Simulation summary

With HSE06, we obtain for the point defect Bi_Ti (next to 6 N) in Ti5Al2CN2 [#166] (site fraction 1/20) (remark: doubtful: it includes the strain energy of another functional's geometry) a substitution energy of 10.32 eV.

Calculations on Rh4Al [#87] with PBEsol+DMFT yield a calculated band gap of 0.00 eV.

With r²SCAN, we obtain for the point defect Sn_As in Cu3AsS2Se2 [#42] (site fraction 1/4) a lattice constant a of 7.610 Å, a lattice constant b of 7.724 Å, a lattice constant c of 10.87 Å, a mean distance from the doped site to its 4 nearest neighbours of 2.490 Å and a change in volume per atom of 1.285 %.

With HISS, we obtain for Pb4S3 [#12] a density of states within about 0.4 eV of the Fermi level of 0.270 states/eV per atom.

Calculations on the point defect Mo_Ta in A15 Ta3Au [#223] (site fraction 1/24) with MACE-MPA-0 (machine-learned potential) yield a substitution energy of 0.03 eV.

Calculations on the (11-20) surface of BaScIrO6 [#149] (10.6 Å thick layer) with HSE06 yield a calculated band gap of 1.91 eV.

With r²SCAN, we obtain for Na2IrO4 [C2/m] a shortest distance between two atoms of 1.832 Å.

With HSE06, we obtain for the (110) surface of RhCoAl2 [#225] (12.3 Å thick layer) a calculated band gap of 0.00 eV.

Calculations on the (11-20) surface of ScTlGeBr6 [P312] (10.5 Å film) with HISS+SOC yield a calculated band gap of 3.96 eV.

Calculations on ytterbium arsenide [#225] with r2SCAN+D4 yield a density of states within about 0.4 eV of the Fermi level of 5.000 states/eV per atom.

With LDA, we obtain for the (100) surface of YCuBi2 [#129] (9.0 Å thick layer) a work function of 4.15 eV.

Calculations on the (110) surface of Sc5Pt4Sn [P4/mmm] (9.2 Å film) with HSE06 yield a calculated band gap of 0.00 eV.

Calculations on HgB2C8N8 [#164] with HSE06+D3 yield a lattice constant a of 7.830 Å, a lattice constant c of 5.966 Å, a density of 2.256 g/cm³, a mean distance to the nearest neighbour of 1.259 Å and a mean spacing of the layers of 5.966 Å. Measurements on it find a = 7.817, c = 6.017 Å.

Calculations on the point defect Co_Ni in Ti2NiB2 [#127] (site fraction 1/8) with HISS yield a density of states within about 0.4 eV of the Fermi level of 0.281 states/eV per atom.

Calculations on Pt4In [#87] with PBEsol (remark: without LO-TO splitting) yield a highest zone-center phonon of 170 cm-1.

With BEEF-vdW, we obtain for the point defect Te_Ge in rutile germanium dioxide [#136] (x_Te = 12.5%) a calculated widest gap near the Fermi level of 0.803 eV and a calculated gap between filled and empty levels of 0.803 eV. As measured, undoped GeO2 (rutile, P42/mnm) has a band gap of 4.68 eV (10 K, optical absorption).

With PBEsol, we obtain for the (010) surface of LiCrGe2O6 [#15] (8.5 Å thick layer) a surface energy of 1.73 J/m2.

With BEEF-vdW, we obtain for Ru7CuAl6 [#123] a density of states within about 0.4 eV of the Fermi level of 0.903 states/eV per atom.

Calculations on the neutral point defect H_i in SnSTe [#5] (24-atom supercell, elemental reference states) with PBEsol yield a formation energy of 0.17 eV.

With LDA, we obtain for the (101) surface of Ca4SnP [#123] (8.2 Å thick layer) a density of states within about 0.2 eV of the Fermi level of 0.403 states/eV per atom.

Calculations on Pd2CuSn [P4/mmm] with r²SCAN yield a density of states within about 0.4 eV of the Fermi level of 0.398 states/eV per atom.

Calculations on a neutral P vacancy in LiBaP [P-6m2] (54-atom cell) with r²SCAN yield a calculated widest gap near the Fermi level of 0.513 eV and a calculated gap between filled and empty levels of 0.000 eV.

With vdW-DF-cx, we obtain for Ti4Mo3Al9 [#123] a density of states within about 0.4 eV of the Fermi level of 0.654 states/eV per atom.

With MS-B86bl, we obtain for the point defect As_S (next to 2 Sn and 1 Ta) in TaSn3S4Se4 [#10] (site fraction 1/8) a density of states within about 0.4 eV of the Fermi level of 0.147 states/eV per atom.